| Crystal | Space group | Method | Atomic volume [Å3/atom] | expt. |
|---|---|---|---|---|
| U₂Ba₃P₂O₅ | I4/mmm | r²SCAN | 21.2 | - |
| GaCuFrF₆ | Imma | r²SCAN | 15.3 | - |
| In₄Rh₂Hf₅ | Pbam | r²SCAN | 20.1 | volume 19.88 Å³/atom (diffraction) |
| CrNiP2 | P63/mmc | r²SCAN | 12.5 | - |
| RuV₃Ti₂ | R-3m | r²SCAN | 14.8 | - |
| Ba3Al2(HPO3)6 | R-3 | r²SCAN | 12.5 | volume 12.55 Å³/atom (293 K, diffraction) |
| Ga₂Rh₃Mg₃ | Immm | r²SCAN | 15.0 | - |
| FeCo4Ni4 | I4/mmm | r²SCAN | 10.7 | - |
| Bi2MgMnO6 | P21/c | r2SCAN+U | 11.7 | - |
| SnAg₂Pd₅ | I4/mmm | r²SCAN | 16.0 | - |
| Y2MnO2Se2 | C2/m | r²SCAN | 18.0 | - |
| CrMn₄S₈ | R-3m | r²SCAN | 18.4 | - |
| CrFeMnSe₄ | P4₁22 | r²SCAN | 21.5 | - |
| GaMo3Se3 | P63/m | r²SCAN | 21.4 | - |
| Al₃CoNb₂ | P6₃/mmc | r²SCAN | 14.8 | - |
| PtRhRu₂ | P4mm | r²SCAN | 14.0 | - |
| Cs2TiW3O12 | R-3m | r²SCAN | 15.1 | - |
| Al₁₀Ge₂O₁₉ | Cmc2₁ | r²SCAN | 11.2 | - |
| Zn3Ga3Al2 | P-1 | r²SCAN | 16.2 | - |
| NaCuNpCl6 | P-31c | r2SCAN+U+rVV10 | 24.8 | - |
| Al₅Ir | I4/mcm | r²SCAN | 16.6 | - |
| V₆Ge₂B | P-62m | r²SCAN | 12.8 | - |
| Nb3PdC | Cmcm | r²SCAN | 15.2 | - |
| LaIr2Ga3 | Cmcm | r²SCAN | 18.3 | - |
| Pu₃Rb₄O₁₀ | P2₁/c | r2SCAN+U | 17.3 | - |
| ZnAu₆Cu₂ | C2/m | r²SCAN | 15.9 | - |
| SrTi₃B₄O₁₂ | C2 | r2SCAN+U | 10.5 | - |
| PuMgI₆ | P-31m | r2SCAN+rVV10 | 40.9 | - |
| Nb₃K₃Si₂O₁₃ | P-62c | r²SCAN | 13.4 | volume 13.44 Å³/atom (293 K, diffraction) |
| Sn₂Pd₉Y | P4/mmm | r²SCAN | 16.4 | - |
| RbYZnBr6 | P312 | r2SCAN+rVV10 | 34.9 | - |
| Sr₅P₃O₁₂Cl | P6₃/m | r²SCAN | 14.5 | volume 14.44 Å³/atom (diffraction) |